DFT results

crystal & symmetry & system & functional & atomic volume [Å^3/atom] & lab value \\
\hline
Pt-Rh compound Pt$_3$Rh & Pm$\bar{3}$m & - & SCAN & 14 & - \\
AlNO4 & P21 & - & MACE-MPA-0 (machine-learned potential) & 12 & - \\
dicalcium stannate & I4/mmm & - & DFT-PBEsol & 14 & Ca2SnO4 (Pbam): volume 13.02 Å³/atom (diffraction) \\
ordered GaP$_{0.8}$Sb$_{0.2}$ & I$\bar{4}$m2 & - & DFT-HSE06 & 22 & - \\
ZnN2F2 & C2/m & - & r2SCAN+D3(BJ) & 14 & - \\
Al2 Bi1 Sb1 & P$\bar{4}$m2 & - & DFT-PBEsol & 31 & - \\
Al1 Si2 & P4/mmm & - & DFT-PBEsol & 15 & - \\
B5Al2P4As3 & R3m & - & DFT-r2SCAN & 15 & - \\
InGa5NPSb4 & Pmm2 & - & DFT (LDA) & 24 & - \\
Zr-Ag-In compound Zr$_2$AgIn & Cmmm & - & DFT-PBEsol & 20 & - \\
Co$_4$AlIn$_2$Ge (cobalt aluminum indium germanide) & Pmmm & +1.5% biaxial strain in the (001) plane & r2SCAN+rVV10 & 14 & - \\
ordered Mg$_{0.6}$Cd$_{0.4}$O & C2/m & - & PET-OMat-S (machine-learned potential) & 11 & - \\
In2Al2N3As & R3m & - & PBEsol+SOC & 15 & - \\
As1 Bi2 Ga4 Sb1 & P3m1 & - & DFT-PBEsol & 29 & - \\
CuZnAs (copper zinc arsenide) & P6$_3$mc & +1.6% biaxial strain in the (11-20) plane & HSE12s & 19 & - \\
ordered GaAs$_{0.8}$Sb$_{0.2}$ & Imm2 & - & GFN1-xTB (tight binding) & 25 & - \\